Measurements on ZnO (P63mc) find a volume of 11.90 Å³/atom (298 K, diffraction). Calculations on ZnO (P42/mmc) with PBE yield a V/N of 12.4 Å³ per atom. Calculations on a nanosheet of WSSe with PBE (remark: doubtful) yield an ionization energy of 5.67 eV. With MACE-MPA-0 (machine-learned potential), we obtain for ScY2AlO6 (P-6m2) a V/N of 13.0 Å³ per atom. With PBEsol, we obtain for orthorhombic ZnCoF4 (Cmmm, No. 65) a density of 4.800 g cm⁻³, a mean nearest-neighbour distance of 2.011 Å, a cell length a of 6.619 Å, a b-axis lattice constant of 6.629 Å, a unit-cell parameter c of 3.159 Å and an average Zn-site bond length (6 nearest neighbors) of 2.038 Å. With LDA, we obtain for orthorhombic bismuth selenoiodide (Pnma, No. 62) (remark: doubtful) a hole effective mass (harmonic mean over directions) of 0.546 m₀. With PBE, we obtain for monoclinic TaNbO5 (P21/m, No. 11) (+2.25% shear deformation between [100] and [010]) a hole effective mass (harmonic mean over directions) of 2.245 m₀. Calculations on rhombohedral ScIn2GaO6 (R3, No. 146) (-1% (0001) biaxial strain) with MACE-MPA-0 (machine-learned potential) yield a V/N of 11.9 Å³ per atom. In the lab, SnSe (Fm-3m) shows a volume of 27.27 Å³/atom (diffraction). Calculations on rock-salt tin monoselenide with PBE yield a V/N of 27.8 Å³ per atom.